Computed values

CdCl2-type NiI2 in R-3m by PBE+U → Ni spin moment 1.56 μ_B [experimental value: ordered moment 1.6 μB (for Ni, at 4.2 K)]
CeN in Fm-3m by optB86b-vdW → lattice parameter along the a axis 5.030 angstrom [experimental value: a = 5.02 Å (NaCl type)]
aluminum arsenide by DFT-HSE06 (remark: of the electrons alone, at long wavelengths) → optical index n 2.86, birefringence magnitude 0.000 [experimental value: refractive index 3.2 (zincblende, 298 K)]
Y₃Ga₅O₁₂ garnet by rev-vdW-DF2 → longitudinal sound velocity 6.92 km/s, transverse speed of sound 3.82 km/s, Θ_D 557 K [experimental value: Debye temperature 584 K (garnet, single crystal, from elastic constants, from measured elastic constants, Brillouin scattering)]
sphalerite (zinc sulphide) by DFT-r2SCAN → calculated energy gap 2.67 eV [experimental value: band gap 3.84 eV (β, zincblende)]
1T-vanadium dichloride by DFT-PBEsol → V spin moment 2.14 μ_B
rock-salt lead(II) telluride by MS2 (remark: without LO-TO splitting) → top zone-centre optical mode 42 cm-1 [experimental value: highest zone-centre phonon 31.69 cm⁻¹ (300 K, zone-centre TO phonon)]
orthorhombic cesium lead tribromide by RPBE → lattice parameter along the a axis 8.670 angstrom, cell length b 12.192 angstrom, unit cell dimension c 8.547 angstrom [experimental value: a = 5.874 Å (perovskite, on the paper's own axes)]
delta-titanium dihydride by HSEsol → magnetic moment per atom 0.11 μB/atom
Ti4Ni2O in Fd-3m by HSE06+D3 → atomic volume 12.2 Å^3/atom [experimental value: volume 12.98 Å³/atom (diffraction)]
zinc(II) oxide by DFT-PBE → highest Γ phonon frequency (with NAC) 519 cm-1 [experimental value: zone-centre LO phonon 583 cm⁻¹ (wurtzite, E1, bulk, Raman)]
LiZnN in F-43m by AM05 → calculated direct band gap 0.74 eV [experimental value: band gap 1.91 eV (at an unstated temperature)]
NaOsO3 in Pnma by r2SCANh → atomic volume 10.7 Å^3/atom
AgBiP2S6 in P-1 by DFT-r2SCAN (remark: it relaxed far from the starting structure) → formation energy -0.34 eV atom⁻¹
Mg2Pb in Fm-3m by RPBE → lattice parameter along the a axis 6.999 angstrom [experimental value: a = 6.836 Å (antifluorite, 298 K)]
ZnNa₂Ge₂Se₆ in I4/mcm, geometry: r2SCAN-rVV10 by PBEsol-1/2 → calculated energy gap 1.96 eV [experimental value: ZnNa2Ge2Se6 (tetragonal): band gap 2.36 eV]
half-Heusler SnIrMn by revPBE+D3 → atomic volume 18.7 Å^3/atom [experimental value: volume 19.69 Å³/atom (diffraction)]
C15 Laves phase Ir₂Ce by MS2 → magnetic moment per atom 0.00 μB/atom
BiVO₈Se₂ in P2₁/c, r²SCAN-relaxed geometry by PBEsol with its own U and V → calculated energy gap 3.38 eV
pyrite-type ruthenium(IV) oxide by vdW-DF-cx → atomic volume 9.4 Å^3/atom [experimental value: RuO2 (P42/mnm): volume 10.46 Å³/atom (diffraction)]
AuRbI₃ in C2/m by DFT-r2SCAN → calculated energy gap 0.72 eV [experimental value: band gap 1.11 eV (distorted double perovskite, monoclinic, powder absorption spectroscopy)]
LaIr3 in R-3m by DFT (LDA) → atomic volume 17.8 Å^3/atom
V₄AlS₈ in F-43m by HSE06+D3 → formation energy -1.26 eV atom⁻¹
DyFeO3 in Pnma by PBE0 → optical permittivity ε_opt 4.95
Y-123 (Y-123) by optB86b-vdW → longitudinal sound velocity 5.66 km/s, transverse speed of sound 3.07 km/s, Θ_D 428 K [experimental value: longitudinal speed of sound 4.2 km/s (ceramic, 300 K), transverse speed of sound 2.6 km/s (ceramic, 300 K), Debye temperature 410 K (calorimetric, C/T vs T^2 fit, T^2 = 25-81 K^2, Schottky part omitted, low-temperature specific heat)]
Ta₂Mn₃O₈ in I4₁/a by PBE0 → lattice parameter along the a axis 11.272 angstrom, unit cell dimension c 9.816 angstrom [experimental value: a = 11.273 Å (tetragonal anion-deficient fluorite-related, 300 K, powder neutron diffraction)]
YCsTe₃O₈ in R-3 by DFT-HSE06 → calculated energy gap 4.72 eV
ScNi2 in Fd-3m by optB86b-vdW → Sc spin moment 0.00 μ_B, Ni spin moment 0.00 μ_B
cubic Laves phase Ru₂La by PBE0 → lattice parameter along the a axis 7.649 angstrom [experimental value: a = 7.704 Å (powder, 293 K, X-ray diffraction)]
Heusler GaVCo₂ by PBE0 → atomic volume 12.0 Å^3/atom [experimental value: volume 12.08 Å³/atom (diffraction)]
PdK₂Se₁₀ in Pbam by r2SCAN-L → lattice parameter along the a axis 8.459 angstrom, cell length b 16.674 angstrom, unit cell dimension c 11.117 angstrom
cubic niobium monocarbide by OFR2 → formation energy -0.68 eV atom⁻¹ [experimental value: formation enthalpy -140.6 kJ/mol (fcc, 298 K)]